Computed values

When the (0 1 0) surface of orthorhombic Ta₂O₅ (Pmmn) (film 6.6 angstroms in thickness) is calculated with r²SCAN, the surface energy per unit area is 0.8 J/m^2.

When the (010) surface of NiGe (Pmmn) (10.1 Å film) is calculated with GGA-PBE, the work function φ is 4.6 eV.

We ran HSE06@PBE on the (110) surface of GeSiC2 (I-42d) (6.4 Å film, hydrogen-capped) and found that its ionization energy is 5.5 eV.

We ran r2SCAN+rVV10 on an isolated sheet of orthorhombic C (Fmmm) (2-layer) and found that its work function φ is 4.2 eV. In the lab, C (graphene, P63/mmc) shows a work function of 4.39 eV (monolayer, threshold X-PEEM).

When a neutral Al vacancy in In2GaAlO6 (R3) (40-atom cell, from the pure elements) is calculated with GGA-PBE (remark: doubtful), the E_form is 12.1 eV.

We ran PBE+D3(BJ) on Pb substituting for In in InGaSe2 (P-6m2) (1 in 8) and found that its substitution energy is 1.3 eV.

When orthorhombic SnHf₂O₆ (C222) is calculated with PBE0@PBE, the theoretical E_g is 6.2 eV.

When the (1 0 0) surface of orthorhombic TiCoSi (Pnma) (film 12.1 angstroms in thickness) is calculated with LDA, the theoretical E_g is 0.0 eV.

We ran GGA-PBEsol on the (100) surface of Al3As2Bi (I-4m2) (10.4 Å film) and found that its ionization energy is 4.6 eV.

When the (11-20) surface of rhombohedral ordered Mg₀.₅Hg₀.₅Se₀.₅Te₀.₅ (R3m) (film 6.7 angstroms in thickness) is calculated with GGA-PBE, the ionization energy is 5.3 eV.

When the (1 1 0) surface of orthorhombic Na₂LiGaAs₂ (Cmce) (film 13.9 angstroms in thickness) is calculated with MACE-MPA-0+D3(BJ) (machine-learned potential), the surface energy per unit area is 0.8 J/m^2.

We ran PBE0@PBE on the (11-20) surface of GaAlB2N4 (P3m1) (7.2 Å film) and found that its theoretical E_g^dir is 4.162 eV.

We ran LDA (VWN) on an isolated sheet of rhombohedral BiSbSe₂Te (R3m) (thickness 1 layer) and found that its theoretical E_g^dir is 1.175 eV. As measured, bulk BiSbSe2Te (alloy, R-3m) has a band gap of 0.26 eV (5 K, onset of infrared transmittance).

We ran rev-vdW-DF2 on monoclinic NbW₂S₆ (Cm) and found that its electronic DOS in a window of about ±0.2 eV centered on the Fermi energy is 0.324 states/eV per atom.

We ran PBE+D3 on a neutral In-on-Al antisite defect in rhombohedral ZnInAlO₄ (R3m) (49 atoms/cell) and found that its theoretical largest gap near E_F is 1.618 eV and its theoretical ε(lowest unoccupied) − ε(highest occupied) is 1.618 eV.

We ran GGA-PBEsol on CrMoB4 (Immm) and found that its mean bond length at the Cr site for 12-fold coordination is 2.331 Å.

We ran GGA-PBE on Si substituting for Al in a sheet of AlN (1 in 16) (remark: doubtful: it includes the strain energy of another functional's geometry) and found that its substitution energy is 1.5 eV.

When the (0 0 1) surface of monoclinic CsBSe₃ (P2₁/c) (film 12.2 angstroms in thickness) is calculated with GGA-PBE, the ionization energy is 4.5 eV.

When trigonal ordered In₀.₅Ga₀.₅Sb (P3m1) is calculated with PET-MAD-S 1.6 (machine-learned potential), the V/N is 32 Å3/atom.

When the (11-20) surface of trigonal TiWCN (P3m1) (film 8.6 angstroms in thickness) is calculated with GGA-PBEsol, the work function φ is 4.2 eV.

We ran PBE+D3(BJ) on monoclinic ordered Hf₀.₅Zr₀.₅PCl (Pm) and found that its theoretical E_g is 1.7 eV.

When an O dopant on a N site (site 1 of 8) in monoclinic ordered Si₀.₅Ge₂.₅N₄ (Pm) (1 out of 16) is calculated with LDA (remark: doubtful: it includes the strain energy of another functional's geometry), the substitution energy is -0.1 eV.

When the (100) surface of SrPd2P2 (I4/mmm) (4.2 Å film) is calculated with r²SCAN, the surface energy per unit area is 0.9 J/m^2.

We ran GGA-PBEsol on the (0 0 1) surface of orthorhombic TiCu₂ (Cmcm) (film 4.4 angstroms in thickness) and found that its surface energy per unit area is 1.8 J/m^2.